hexagonal GeSb$_4$Te$_7$ (ε_[1$\bar{1}$00] = +0.8%, uniaxial) was studied in r2SCAN+rVV10, where its volume equals 31.8 Å³/atom.
Within PBEsol, rhombohedral LaFeO$_3$ (remark: doubtful) is found to have a volume of 11.2 Å³/atom. Experiment gives LaFeO3 (Pnma) a volume of 12.14 Å³/atom (275 K, diffraction).
Ta$_6$NiPt [Pm$\bar{3}$] was studied in PET-OMat-S (machine-learned potential), where its volume equals 17.0 Å³/atom.
EuVNiAs$_2$ [I$\bar{4}$m2] was studied in MACE-MPA-0 (machine-learned potential) (remark: doubtful: it relaxed to a cell whose proportions differ from the given one's by over 8%), where its volume equals 18.9 Å³/atom.
CsCu$_2$BiCl$_6$ [R$\bar{3}$] (ε_[0001] = -2%, uniaxial) was studied in r²SCAN, where its volume equals 33.2 Å³/atom.
Within rev-vdW-DF2, ordered SrScIn$_{0.5}$Ga$_{0.5}$ [Imma] is found to have a volume of 30.3 Å³/atom.
Within LDA, Cu$_2$VS$_4$ [P$\bar{4}$2m] is found to have a volume of 19.0 Å³/atom.
Within HSE06, MgSn$_5$ [P$\bar{6}$m2] is found to have a volume of 26.1 Å³/atom.
Within HISS, ZrNb$_2$Si$_2$C$_5$ [R3m] is found to have a volume of 12.9 Å³/atom.
Within PBEsol, FeSi [Pm$\bar{3}$m] (P = 9 GPa) is found to have a volume of 9.9 Å³/atom.
AgCNS [C2/c] (P = 4 GPa) was studied in PET-MAD-S 1.6+D3(BJ) (machine-learned potential), where its volume equals 15.3 Å³/atom. Experimentally, AgCNS (C2/c) at ambient pressure has a volume of 18.00 Å³/atom (293 K, diffraction).
Mg$_2$SnTe$_3$ [Immm] was studied in PBEsol, where its volume equals 27.8 Å³/atom.
Mg2TeS [Cm] was studied in SCAN+rVV10, where its volume equals 27.3 Å³/atom.
HfPtSSe3 [P3m1] was studied in HSE06+D3, where its volume equals 22.9 Å³/atom.
NiPtCu$_8$ [P4/m] was studied in r2SCAN+rVV10, where its volume equals 11.6 Å³/atom.
Within PBEsol, ordered Mg$_{0.25}$Cd$_{0.25}$Hg$_{0.5}$S [P3m1] is found to have a volume of 24.5 Å³/atom.
LaSi$_2$Al$_2$ [I4/mmm] was studied in vdW-DF3-opt2, where its volume equals 19.2 Å³/atom.
Cu2ZnBr4 [P-42m] (at 1.5 GPa) was studied in PBEsol+D3(BJ)-ATM, where its volume equals 22.3 Å³/atom.
AlW2C2 [Immm] was studied in HSE12s+SOC, where its volume equals 11.3 Å³/atom.
KLiZnTe$_2$ [Cm] was studied in r²SCAN, where its volume equals 29.4 Å³/atom.
NaLi$_2$BrI$_2$ [I4/mmm] was studied in PBEsol, where its volume equals 25.9 Å³/atom.
Within vdW-DF, KRbZnSnTe$_4$ [I222] is found to have a volume of 38.0 Å³/atom.
Within r²SCAN, RuCo$_2$Ni$_2$ [R$\bar{3}$m] ((0001) plane strained biaxially by +1.6%) is found to have a volume of 11.6 Å³/atom.
Sr$_2$PdCuN [P4/mmm] was studied in MS-B86bl, where its volume equals 21.4 Å³/atom.